Benchmark for CsCuS6 (P-1)

Volume. In the lab it is 25.24 Å³/atom (diffraction). Calculations give 24.03 Å³/atom with HSE06+D3, 26.21 Å³/atom with r2SCAN, 24.82 Å³/atom with optB86b-vdW, 28.82 Å³/atom with BEEF-vdW, 28.22 Å³/atom with PBE0, 28.26 Å³/atom with vdW-DF2, 25.34 Å³/atom with rVV10, 28.33 Å³/atom with HSE06, 29.18 Å³/atom with PBE, 22.84 Å³/atom with LDA, 24.42 Å³/atom with vdW-DF-cx, 24.92 Å³/atom with PBEsol, 26.49 Å³/atom with LAK and 26.17 Å³/atom with r2SCAN0.

Band gap. Measurements give 2.2 eV. Calculations give 1.31 eV with mBJ, on the r2SCAN+rVV10 structure, 0.70 eV with rVV10, 0.72 eV with LDA, 0.85 eV with PBEsol, 1.17 eV with PBE, 1.01 eV with r2SCAN-L, 1.02 eV with r2SCAN with spin-orbit coupling, on the r2SCAN+rVV10 structure, 2.67 eV with DD-RSH-CAM with spin-orbit coupling, on the r2SCAN+rVV10 structure, 0.79 eV with rev-vdW-DF2, 1.86 eV with HSE06, 1.13 eV with r2SCAN, 1.14 eV with SCAN, 1.36 eV with MS2 and 3.03 eV with PBE0.